1. hexagonal MnNiGa (space group P63/mmc): r²SCAN total magnetic moment per atom 1.3 Bohr magnetons per atom
2. tetragonal Co$_3$Se$_5$Zn$_2$ (space group I-4m2, tetragonal): r²SCAN total magnetic moment per atom 0.0 Bohr magnetons per atom
3. tetragonal CaH$_4$O$_4$Sr (space group I4$_1$/a, tetragonal): r²SCAN total magnetic moment per atom 0.0 Bohr magnetons per atom
4. tetragonal Ca$_9$O$_2$Sb$_6$ (space group I4/m, tetragonal): r²SCAN+rVV10 total magnetic moment per atom 0.0 Bohr magnetons per atom
5. hexagonal OPYZn (space group P6$_3$mc, hexagonal): r²SCAN total magnetic moment per atom 0.0 Bohr magnetons per atom
6. hexagonal BrCo$_2$La$_2$ (space group P-6m2, hexagonal): r²SCAN (remark: the magnetic order is undecided) total magnetic moment per atom 0.5 Bohr magnetons per atom
7. EuFe2As2 (space group I4/mmm): r²SCAN total magnetic moment per atom 0.0 Bohr magnetons per atom; vs experimental value: EuFe2As2 (Fmmm): saturation moment per atom = 1.4 μB (in a saturating field, along c, 2 K, SQUID magnetometry)
8. hexagonal AsMn (space group P6$_3$/mmc, hexagonal): r²SCAN total magnetic moment per atom 2.0 Bohr magnetons per atom; vs experimental value: AsMn (phase not stated): saturation moment per atom = 1.7 μB (low-temperature saturation value)
9. Mn4NCl5 (space group C2/c): r²SCAN+U total magnetic moment per atom 0.0 Bohr magnetons per atom
10. Mg2NiCo2Se5 (space group I-4m2): r²SCAN (remark: the magnetic order is undecided) total magnetic moment per atom 0.4 Bohr magnetons per atom
11. orthorhombic AsMn$_2$P (space group Pmma, orthorhombic): r²SCAN total magnetic moment per atom 1.8 Bohr magnetons per atom
12. HfTiOs2P2 (space group P-62m): r²SCAN total magnetic moment per atom 0.0 Bohr magnetons per atom
13. brownmillerite Co$_2$O$_5$Sr$_2$ (space group Ima2, orthorhombic): r²SCAN (remark: the magnetic order is undecided) total magnetic moment per atom 0.1 Bohr magnetons per atom
14. tetragonal FeNaO$_2$ (space group I-42d, tetragonal): r²SCAN total magnetic moment per atom 0.0 Bohr magnetons per atom; vs experimental value: FeNaO2 (R-3m): saturation moment per atom = 1.25 μB (in a saturating field, pulsed-field magnetization to 25 T)
15. MnP (space group Fm-3m): r²SCAN (remark: the magnetic order is undecided) total magnetic moment per atom 1.9 Bohr magnetons per atom; vs experimental value: MnP (Pnma): saturation moment per atom = 0.6 μB (low-temperature saturation value)